We ran DFT (r2SCAN) on orthorhombic Mg1 N1 Zr3 (space group Pmmm) (uniaxial strain ∥ [100]: -3.6%, transverse dimensions constant) (remark: without LO-TO splitting) and found that its highest-frequency Γ mode without LO–TO splitting is 600 cm^-1.
We ran DFT (r2SCAN) on orthorhombic Al1 In3 P2 Sb2 (space group Pmm2) (remark: without LO-TO splitting) and found that its highest-frequency Γ mode without LO–TO splitting is 357 cm^-1.
When orthorhombic Ca4 S1 Se3 (space group Cmmm) ((001)-plane biaxial strain: -2.4%) is calculated with DFT (r2SCAN) (remark: without LO-TO splitting), the highest-frequency Γ mode without LO–TO splitting is 277 cm^-1.
When monoclinic K2 Rb1 S6 Sc3 (space group Cm) is calculated with DFT (PBEsol) (remark: without LO-TO splitting), the highest-frequency Γ mode without LO–TO splitting is 333 cm^-1.
We ran DFT (PBEsol) on VW (space group Fd-3m) (+1.5% biaxial strain in the (111) plane, other dimensions held) (remark: without LO-TO splitting) and found that its highest-frequency Γ mode without LO–TO splitting is 278 cm^-1.
When trigonal H6 Mg2 Sr1 (space group P-31m) (ε_biax = -2.25% in the (11-20) plane, all other strains zero) is calculated with hybrid DFT (HSE06) (remark: without LO-TO splitting), the highest-frequency Γ mode without LO–TO splitting is 1394 cm^-1.
We ran DFT (r2SCAN) on wurtzite GaN (space group P63mc) (+2.4% uniaxial strain along [1-100]) (remark: without LO-TO splitting) and found that its highest-frequency Γ mode without LO–TO splitting is 689 cm^-1. Measurements on unstrained GaN (P63mc) find a highest zone-centre phonon of 692 cm⁻¹ (300 K, inelastic x-ray scattering).
When orthorhombic Al1 La1 N4 Sc2 (space group Pmmm) (keeping the YSc₂AlN₄ lattice) is calculated with SevenNet-0 (machine-learned potential) (remark: without LO-TO splitting), the highest-frequency Γ mode without LO–TO splitting is 700 cm^-1.
We ran DFT (PBEsol) on trigonal Ca1 I6 Rh1 Tl1 (space group P312) (remark: without LO-TO splitting) and found that its highest-frequency Γ mode without LO–TO splitting is 204 cm^-1.
We ran r²SCAN+rVV10 on SnSe (space group Fmm2) (remark: without LO-TO splitting) and found that its highest-frequency Γ mode without LO–TO splitting is 168 cm^-1.
When monoclinic N1 Se1 (space group C2/c) (at 2 gigapascals) is calculated with r²SCAN+D3(BJ) (remark: without LO-TO splitting), the highest-frequency Γ mode without LO–TO splitting is 814 cm^-1.
When InSb3SeTe5 (space group R3m) is calculated with r²SCAN+D3(BJ) (remark: without LO-TO splitting), the highest-frequency Γ mode without LO–TO splitting is 179 cm^-1.
When tetragonal As4 Cd2 Ge1 Si1 (space group I-4) (at 6 gigapascals) is calculated with hybrid DFT (HSE06) (remark: without LO-TO splitting), the highest-frequency Γ mode without LO–TO splitting is 425 cm^-1.
We ran DFT (PBEsol) on rhombohedral S1 Se2 Sn5 Te2 (space group R3m) (remark: without LO-TO splitting) and found that its highest-frequency Γ mode without LO–TO splitting is 195 cm^-1.
We ran WC on rhombohedral Ag1 La1 O2 (space group R-3m) (remark: without LO-TO splitting) and found that its highest-frequency Γ mode without LO–TO splitting is 575 cm^-1.
We ran DFT (PBEsol) on NiAs-type IrSn (remark: without LO-TO splitting) and found that its highest-frequency Γ mode without LO–TO splitting is 177 cm^-1.
We ran DFT (r2SCAN) on hexagonal Ag1 Au1 Rb2 Te2 (space group P-6m2) (keeping the K₂AgAuTe₂ lattice) (remark: without LO-TO splitting) and found that its highest-frequency Γ mode without LO–TO splitting is 149 cm^-1.
When K2Cd2OSe2 (space group C2/m) is calculated with DFT (LDA) (remark: without LO-TO splitting), the highest-frequency Γ mode without LO–TO splitting is 583 cm^-1.
When tetragonal O4 Ti1 Zr1 (space group I-4m2) is calculated with DFT (r2SCAN) (remark: without LO-TO splitting), the highest-frequency Γ mode without LO–TO splitting is 663 cm^-1. Measurements on O4 Ti1 Zr1 (zirconium titanate, Zr/Ti disordered, Pbcn) find a highest zone-centre phonon of 790 cm⁻¹ (powder, Raman spectroscopy).
When Sc2Co3Ga (space group R-3m) (at 10 GPa) is calculated with optPBE-vdW (remark: without LO-TO splitting), the highest-frequency Γ mode without LO–TO splitting is 378 cm^-1.
We ran PET-OMAD-S (machine-learned potential) on tetragonal Al2 As5 Ga2 In1 (space group I-4m2) (remark: without LO-TO splitting) and found that its highest-frequency Γ mode without LO–TO splitting is 369 cm^-1.
We ran WC on KLiS (space group P-6m2) (remark: without LO-TO splitting) and found that its highest-frequency Γ mode without LO–TO splitting is 422 cm^-1.
When tetragonal C1 In2 Mg6 (space group P4/mmm) is calculated with MACE-MPA-0 (machine-learned potential) (remark: without LO-TO splitting), the highest-frequency Γ mode without LO–TO splitting is 440 cm^-1.
We ran hybrid DFT (HSE06) on cubic In3 N4 Sc1 (space group P-43m) (remark: without LO-TO splitting) and found that its highest-frequency Γ mode without LO–TO splitting is 629 cm^-1.